* rhombohedral RbErS2 (R-3m), uniaxial strain ∥ [1-100]: -2%: DFT-PBEsol magnetization M 0.75 μB/atom
* Sc5Bi4Te (Immm): PET-MAD-S 1.6 (machine-learned potential) (remark: without LO-TO splitting) ω_max(Γ) 186 cm^-1
* rhombohedral CaHfCl6 (R-3): hybrid DFT (HSE06) formation energy from the elements -2.18 eV atom⁻¹
* rhombohedral Pd6Ga (R-3): DFT (r2SCAN) formation energy from the elements -0.22 eV atom⁻¹
* Tl3SO3F3 (R3): DFT-PBEsol formation energy from the elements -1.39 eV atom⁻¹
* monoclinic Cu2HgPbSeTe3 (Cm): SevenNet-0 (machine-learned potential) volume 31.3 A^3/atom
* 2H-WSSe (P63mc): DFT (LDA) C33 76.50 GPa, C44 28.58 GPa, ν (Hill average) 0.211
* LaNiAs2 (P4/nmm), +2% biaxial strain in the (001) plane: DFT (r2SCAN) unit cell dimension a 4.094 Å, unit-cell parameter c 9.886 Å, density ρ 6.964 g cm⁻³, average nearest-neighbor distance 2.698 Å, smallest first-neighbour distance of lanthanum 3.169 Å, longest La–X distance (X = first-shell neighbor) 3.250 Å
* trigonal CsKGe2P2 (P3m1): DFT-PBEsol effective mass of electrons 0.42 mₑ
* C14 ZrMn2 (P63/mmc), moments aligned ferromagnetically: rev-vdW-DF2 magnetization M 0.34 μB/atom
* orthorhombic Ti3Ru2NiGa2Al (Amm2): SevenNet-0 (machine-learned potential) lowest optical phonon frequency at Γ (imaginary shown as negative) 75.61 cm^-1
* tetragonal Cs2InCl5 (P4/mmm): hybrid DFT (HSE06) effective mass of electrons 0.62 mₑ
* tetragonal Pt4Pd5 (I4/mmm), at p = 6 GPa: DFT (r2SCAN) unit cell dimension a 9.881 Å, unit-cell parameter c 2.743 Å, density ρ 16.27 g cm⁻³, average nearest-neighbor distance 2.693 Å, smallest first-neighbour distance of palladium 2.693 Å, longest Pd–X distance (X = first-shell neighbor) 2.743 Å
* monoclinic ScBN2 (C2/m): r2SCAN+rVV10 density ρ 3.777 g cm⁻³, average nearest-neighbor distance 1.646 Å, unit cell dimension a 11.15 Å, lattice parameter b 2.699 Å, unit-cell parameter c 5.442 Å, conventional unit cell angle β 115.9 deg
* tetragonal Hf2Co2Ag (P4/mbm): DFT-PBEsol volume 15.5 A^3/atom
* monoclinic zinc pyrovanadate (C2/c): PBE+U volume 14.1 A^3/atom [measured: Zn2V2O7 (C2/m): volume = 12.71 Å³/atom (diffraction)]
* PdCoNiAuIn6 (Pm), +3% biaxial strain in the (001) plane: DFT-PBEsol (remark: doubtful) energy relative to the unstrained structure 17.56 meV atom⁻¹
* orthorhombic In3GaAs2Sb2 (Pmm2), +1% axial strain along [010] at fixed cross-section: DFT (r2SCAN) average nearest-neighbor distance 2.664 Å, smallest first-neighbour distance of arsenic 2.562 Å, longest As–X distance (X = first-shell neighbor) 2.685 Å
* trigonal ZrMo2SiC4 (P3m1): PET-OMAD-S (machine-learned potential) bulk modulus 194 GPa
* hexagonal Ti2PSb (P63/mmc), uniaxial strain ∥ [11-20]: +2%: optB88-vdW volume 18.6 A^3/atom
* FePd2Ni5 (I4/mmm), at 3 GPa: DFT-PBEsol dilatation ΔV/V -1.337 %
* NiAl5 (P-3m1): DFT-PBEsol volume 14.8 A^3/atom
* monoclinic copper germanium sulphide, applied [001]–[010] shear of +3.38%: DFT (LDA) calculated direct band gap 0.222 eV [measured: unstrained Cu2GeS3 (Cc): band gap = 1.65 eV (powder, 295 K, quantum-efficiency edge)]
* orthorhombic Fe5Co2Ni (Cmm2), uniaxial strain ∥ [100]: +1%: PET-OMat-S (machine-learned potential) volume 11.4 A^3/atom
* Co3Sn2Pd2Ni (P-4m2): MACE-MPA-0 (machine-learned potential) (remark: doubtful: it relaxed to a cell whose proportions differ from the given one's by over 8%; without LO-TO splitting) ω_max(Γ) 193 cm^-1
* triclinic Mg2Zn4Se5S (P1): PET-OMat-S (machine-learned potential) Hill shear modulus 23.31 GPa, E_Hill 60.99 GPa, ν (Hill average) 0.308, polycrystalline longitudinal sound velocity 4.458 km s⁻¹, polycrystalline shear wave velocity 2.347 km s⁻¹, elastic-constant Debye temperature T_D 270.5 K
* trigonal Ti3Nb3C4 (P3m1): hybrid DFT (HSE06) formation energy from the elements -0.68 eV atom⁻¹
* tetragonal oxygen (P42/mnm), at p = 2 GPa: HSE06+D3 optical absorption threshold at 10 per micron 8.054 eV, optical reflectance for 589 nm light 2.609 %, index of refraction n for 589 nm light 1.385, extinction coefficient κ (λ = 589 nm) 0.000, index of refraction n for 193 nm light 1.518, extinction coefficient κ (λ = 193 nm) 0.000 [measured: O2 (solid) at ambient pressure: refractive index = 1.25 (4 K)]
* trigonal InPbIO6 (P312): QSGW calculated direct band gap 4.874 eV
* monoclinic platinum monosilicide (C2/m): DFT (r2SCAN) elastic-constant Debye temperature T_D 238.4 K
* CuAg5Sn2 (Pm): PET-OMat-S (machine-learned potential) lowest optical phonon frequency at Γ (imaginary shown as negative) 52.19 cm^-1
* tetragonal Y2RuZnC (P4/mmm), (100) in-plane biaxial strain of +1%: hybrid DFT (HSE06) volume 19.2 A^3/atom